Calculated properties

Formula	Symmetry	System	Functional	Remark	Result	experiment
BaAgSn3	I4mm	-	HSE06	-	formation energy -0.43 eV per atom	-
LaCuSi	P6_3/mmc, No. 194	-	HISS	-	calculated band gap Eg 0.00 eV	-
KRb3BrCl3F4	Amm2, No. 38	-	PBEsol	doubtful	hole effective mass (harmonic mean over directions) 2.897 m_e	-
Rh2PdAl	P4/mmm, No. 123	on the lattice of Rh2CuAl	r2SCAN	-	average distance from each atom to its closest neighbor 2.560 angstrom; mean distance d_avg of the 8 nearest atoms from the Pd site 2.560 angstrom	-
rock-salt sodium bromide	Fm-3m, No. 225	+1% uniaxial strain along [110]	PBEsol	-	electron effective mass m* 0.31 m_e	-
CaCdGa3	I-4m2, No. 119	-	HSE06	-	formation energy -0.35 eV per atom	-
Al2TaNbSe8	Immm, No. 71	-	HSE06	-	D(E) averaged from about 0.4 eV below to about 0.4 eV above EF 0.142 states/eV per atom	-
Mo2Ru	P-3m1, No. 164	-	r2SCAN	without LO-TO splitting	highest optical phonon frequency at Γ 230 cm-1	-
NiSn	P6_3/mmc, No. 194	-0.75% uniaxial strain along [0001]	LDA	-	atomic volume 16.3 Å^3/atom	unstrained NiSn (P63/mmc): volume 18.18 Å³/atom (diffraction)
In2Al2SeTe3	P3m1, No. 156	-	optB86b-vdW	doubtful: it includes the strain energy of another functional's geometry	formation energy -0.36 eV per atom	-
SrPb2Bi	P4/mmm, No. 123	-1.6% biaxial strain in the (110) plane	PET-OMat-S (machine-learned potential)	without LO-TO splitting	highest optical phonon frequency at Γ 121 cm-1	-
barium zincate	Cmcm, No. 63	-	r2SCAN	without LO-TO splitting	highest optical phonon frequency at Γ 644 cm-1	-